First-principles data

RbSbTe2 (space group R3m) was studied in vdW-DF2, where its Debye characteristic temperature from elastic data equals 158.1 K.

BaPbSn2O6 (space group R32) was studied in HSE06, where its calculated min. direct gap equals 3.257 eV.

Within rVV10, monoclinic C2H3AuClN (space group P21/m, No. 11) (remark: without LO-TO splitting) is found to have a maximum zone-center phonon frequency (no LO-TO splitting) of 3023 cm⁻¹.

Experimentally, TiSi2 (Fddd) at ambient pressure has a volume of 14.14 Å³/atom (diffraction). C40 TiSi2 (space group P6222, No. 180) (external pressure of 3 GPa) was studied in CHGNet 0.3.0 (machine-learned potential), where its V/N equals 13.9 Å³/atom.